Simulation summary

Compound & Symmetry & System & Functional & Remark & Volume [Å³/atom] & observed \\
\hline
Mg4TeO7 & F-43m & - & MACE-MPA-0 (machine-learned potential) & - & 14 & - \\
Ge2SiN4 & P21/m & +1.5% biaxial strain in the (001) plane & GGA-PBE & - & 12 & - \\
PtS2 & P-3m1 & - & PBE+D3(BJ) & - & 17 & volume = 18.26 Å³/atom (diffraction) \\
CaFCl & P4/nmm & -1.5% biaxial strain in the (001) plane & GGA-PBE & - & 18 & unstrained CaFCl (P4/nmm): volume = 17.23 Å³/atom (diffraction) \\
AgCd2FeTe4 & Cm & +1% biaxial strain in the (001) plane & GGA-PBE & - & 33 & - \\
CrCoAs & P-62m & - & GGA-PBE & not the ground state & 13 & - \\
W3MoSe12 & P4/mmm & - & GGA-PBE & - & 30 & - \\
Hf3N4 & I-43d & - & r²SCAN & - & 15 & - \\
Pb3WO5BrCl & Cmcm & -1% biaxial strain in the (010) plane & r²SCAN & - & 19 & - \\
SnGeO4 & Cmmm & +1.2% uniaxial strain along [010] & r²SCAN & - & 11 & - \\
SnGeSi5C5 & Cm & - & r²SCAN & - & 17 & - \\
ZrHf3Si4 & Pm & -2.4% biaxial strain in the (001) plane & GGA-PBE & - & 17 & - \\